| crystal | space group | case | functional | remark | result | experiment |
|---|---|---|---|---|---|---|
| ordered Sn$_{0.25}$Si$_{0.25}$Ge$_{0.5}$O$_{2}$ | P2/m | - | rigid-ion Morse (force field) | - | volume 9.7 Å³ per atom | - |
| IrNiAs | P4/nmm | - | DFT-LDA | doubtful | density of states within about 0.2 eV of the Fermi level 0.141 states/eV per atom | - |
| GaB$_{2}$N$_{3}$ | Imm2 | - | PET-OMAD-S (machine-learned potential) | - | shear modulus (Hill average) 223.7 GPa; Young's modulus (Hill average) 534.1 GPa; Poisson's ratio (Hill average) 0.194; Vickers hardness (empirical estimate) 33.78 GPa; longitudinal speed of sound in a polycrystal 10.87 km/s; transverse speed of sound in a polycrystal 6.699 km/s | - |
| RuNiGe$_{2}$ | P2$_{1}$ | -2.4% equibiaxial strain in (010), other strain components zero | DFT (PBEsol) | - | energy relative to the unstrained cell 23.01 meV/atom; mean in-plane stress, positive in tension -11.91 GPa | - |
| monoclinic Ca2FeMoO6 | P2_1/c, no. 14 | under biaxial strain of +3% in the (010) plane | PET-MAD-S 1.6 (machine-learned potential) | - | volume 11.2 Å³ per atom | unstrained Ca2FeMoO6 (P21/c): volume = 11.52 Å³/atom (diffraction) |
| Ba$_{2}$SbVO$_{6}$ | P4/mmm | - | PET-OMat-S (machine-learned potential) | - | elastic constant C44 89.69 GPa | - |
| TaMn$_{2}$ | P6$_{3}$/mmc | - | r2SCAN meta-GGA | without LO-TO splitting | highest zone-center phonon frequency 305 cm⁻¹ | - |
| cuprite Cu$_{2}$O | - | biaxially strained by -0.75% in the (001) plane | BLYP | - | volume 13.8 Å³ per atom | unstrained Cu2O (Pn-3m): volume = 12.97 Å³/atom (diffraction) |